First-principles data

According to r²SCAN+rVV10, Cd2AlAsS2 [Pmn21] has a volume of 24.0 Å³/atom. At the r2SCAN level, Ta3TiC [P21/m] shows a formation energy of -0.37 eV/atom. According to a fit to the RPA's screening (on r²SCAN's bands), bismuthyl fluoride (BiOF) [P4122] has an inverse range of the screening of 1.21 Å⁻¹. At the r2SCAN level, yttrium sesquioxide (Y2O3) [Fddd] shows a volume of 16.2 Å³/atom. Experimentally, Y2O3 (Ia-3) has a volume of 14.89 Å³/atom (diffraction). At the r2SCAN level, Sr2RbAsI2 [P63/mmc] shows a volume of 39.8 Å³/atom. At the r2SCAN level, a (001)-oriented Cu5Co3 surface [P4/mmm] shows a surface energy of 1.75 J/m2. At the r2SCAN level, a (510)-oriented RhV4 surface [C2/m] shows a surface energy of 2.87 J/m2. According to r2SCAN, PdNi4Co4 [Cmcm] has a formation energy of 0.02 eV/atom.